First-principles data

Compound & Space group & Case & Functional & Remark & Result & measured \\
\hline
Mg4O7Zn3 & No. 166 & R-3m-type order, 43% pairs of dissimilar atoms & MACE-MPA-0 (machine-learned potential) & - & polycrystalline shear modulus in the Voigt-Reuss-Hill approximation 79.77 GPa; Young's modulus (Voigt–Reuss–Hill average) 205.2 GPa; total-energy difference E − E(ordered R3m) -1.572 meV atom⁻¹; ν_VRH 0.286; polycrystalline longitudinal sound velocity 7.390 km/s; transverse sound velocity vt of the polycrystalline aggregate 4.047 km/s & - \\
Nb2AsP & Imm2 & +2% biaxial strain in the (001) plane, other dimensions held & PET-OMAD-S (machine-learned potential) & - & strain energy 16.18 meV atom⁻¹; average of the two in-plane principal stresses (tension taken as positive) 7.598 GPa & - \\
CuZr3 & No. 221 & uniaxial strain ∥ [111]: -0.5% & r2SCAN & - & cell volume per atom 19.9 A^3/atom & - \\
MoS6W2 & - & two-dimensional structure & GFN1-xTB (tight binding) & - & calculated minimum direct band gap 1.869 eV & - \\
MoS8W3 & No. 44 & - & GFN1-xTB (tight binding) & - & effective mass of electrons 0.83 m₀ & - \\
N3P2Y5 & No. 166 & using the Sc5N3P2 cell parameters & LDA & - & average nearest-neighbor distance ⟨dNN⟩ 2.316 Å; mean first-shell distance ⟨R⟩ for the Y site 2.269 Å & - \\
O6RuSr2Ti & No. 87 & - & r2SCAN & doubtful: the cells may be in different spin or electronic states, so their differences needn't come from the stated change & density of states N(E) averaged over approximately EF ± 0.2 eV 0.218 states/eV per atom & - \\
C5NbTa2Ti2 & No. 44 & - & LDA & - & density of states N(E) averaged over approximately EF ± 0.2 eV 0.332 states/eV per atom & - \\
Ge5Si3Sn2 & No. 119 & -2.4% (001) biaxial strain & PBEsol & - & perpendicular strain ε⊥ along the (001) normal 1.931 % & - \\
HfSiCSn & P3m1 & on the lattice of GeSiCSn & PBE & - & calculated bandgap 0.00 eV & - \\
HfO8Si3 & No. 115 & - & r2SCAN & doubtful & directional harmonic mean hole mass ⟨1/mh*⟩⁻¹ 1.747 m₀ & - \\
CrCuInAl & P4mm & - & PET-OMat-S (machine-learned potential) & not the ground state & compression modulus 97 GPa & - \\
Al2LaO6Y & No. 155 & -3% (10-10) biaxial strain & PBE & doubtful: the cells may differ in a second way, such as a distortion that only some of them made, so their differences needn't come from the stated change & directional harmonic mean hole mass ⟨1/mh*⟩⁻¹ 0.964 m₀ & - \\
Li2NbOsN6 & R-3 & - & PBE & - & density of states N(E) averaged over approximately EF ± 0.2 eV 0.576 states/eV per atom & - \\
MgHfO3 & P4mm & - & PBEsol+U & - & effective mass of electrons 0.40 m₀ & - \\
Bi2FeO6Sc & No. 146 & +1.5% (0001) biaxial strain & LDA+U & not the ground state & maximum local spin moment 4.204 μ_B & - \\
Ga2In2P3Sb & No. 35 & - & PBE+D3 & - & cell volume per atom 25.3 A^3/atom & - \\
BiGaO3 & No. 194 & - & LAK & - & calculated minimum direct band gap 2.429 eV & - \\
Hg2Ir2O7 & No. 227 & - & r2SCAN+rVV10 & doubtful: it includes the strain energy of another functional's geometry & ΔHf -0.74 eV/atom & - \\
O2Si & No. 9 & uniaxial strain ∥ [010]: +2% & PBE & - & cell parameter a 5.087 Å; lattice parameter b 8.975 Å; c 8.478 Å; calculated density 2.062 g/cc; average nearest-neighbor distance ⟨dNN⟩ 1.622 Å; distance from oxygen to the closest atom in its first coordination shell 1.619 Å & O2Si (Cc): a = 18.54, b = 4.99, c = 23.83 Å (X-ray diffraction, on the paper's own axes); unstrained O2Si (low tridymite (monoclinic), Cc): density 2.27 g/cm³ (293 K) \\
Ba2Bi & I4/mmm & - & PBE+D3(BJ) & - & density of states N(E) averaged over approximately EF ± 0.2 eV 0.646 states/eV per atom & - \\
w-BN & - & +0.5% (10-10) biaxial strain & PBEsol & - & frequency of the lowest Γ-point optical mode (negative values denote imaginary frequencies) 467.3 cm⁻¹; direction-averaged optical dielectric constant 4.645; long-wavelength index of refraction (isotropic average) 2.155 & unstrained BN (phase not stated): refractive index 2.1; unstrained BN (zincblende, F-43m): electronic permittivity 4.5 \\
Al3PSb2 & Imm2 & - & PET-OMat-S (machine-learned potential) & - & cell volume per atom 26.7 A^3/atom & - \\
AlBaGeH & No. 156 & ε = -2.25% along [0001], all other strain components zero & PBEsol & - & average nearest-neighbor distance ⟨dNN⟩ 2.143 Å; distance from aluminum to the closest atom in its first coordination shell 1.739 Å; d_max from Al to its first coordination shell 1.739 Å & - \\